Task: estimate the PBEsol+DMFT result for Ni7Zn (Fm-3m).
Answer: calculated band gap 0.00 eV

Q: What does DD-RSH-CAM give for BAlAs2 (Pmm2)?
A: The calculated band gap is 0.88 eV.

Task: estimate the HSE06 hybrid DFT result for Fe2Co3Sn (P-3m1).
Answer: calculated band gap 0.00 eV

Task: estimate the HSE06 hybrid DFT result for NaScTe2 (P63/mmc).
Answer: calculated band gap 1.39 eV
In experiments on NaScTe2 (R-3m), the band gap is 1.2 eV (powder, optical absorption).

Task: estimate the r2SCAN meta-GGA result for CaTa2O6 (P4/mmm) (keeping the SrTa2O6 lattice).
Answer: calculated band gap 2.56 eV
As measured, unstrained CaTa2O6 (phase not stated) has a band gap of 4.0 eV.

Q: What does r2SCAN meta-GGA give for Ca3Zn2Ga (P4/mmm) ((100) in-plane biaxial strain of +1%)?
A: The calculated band gap is 0.00 eV.

Q: What does TPSSh give for RbKAu2SeS (Amm2)?
A: The calculated band gap is 2.65 eV.

Q: What does HISS give for Cl (Fmmm) (2 GPa)?
A: The calculated band gap is 2.95 eV.

Q: What does DFT-LDA give for Sc6AlN7 (Immm) (-0.8% biaxial strain in the (001) plane)?
A: The calculated band gap is 0.00 eV.

Q: What does MVS give for TaN2F4 (P-1)?
A: The calculated band gap is 0.00 eV.

Q: What does rev-vdW-DF2 give for TiSiC2 (R3m) (6 GPa)?
A: The calculated band gap is 1.26 eV.

Task: estimate the HSE06 hybrid DFT result for Tl4SbAsBi2 (I-4).
Answer: calculated band gap 0.00 eV

Q: What does GW (G₀W₀@r2SCAN) give for Co4P4SeS3 (R3) ((10-10) in-plane biaxial strain of -1.2%)?
A: The calculated band gap is 1.98 eV.

Q: What does HSE06 hybrid DFT give for Cs2CaCl2I2 (I4/mmm) (-1.5% uniaxial strain along [100])?
A: The calculated band gap is 5.42 eV.

Q: What does r2SCAN+SOC give for WCu5 (P-62m)?
A: The calculated band gap is 0.00 eV.

Task: estimate the HSE06 hybrid DFT result for SrLaCuGa (F-43m) (keeping the CaLaCuGa lattice).
Answer: calculated band gap 0.00 eV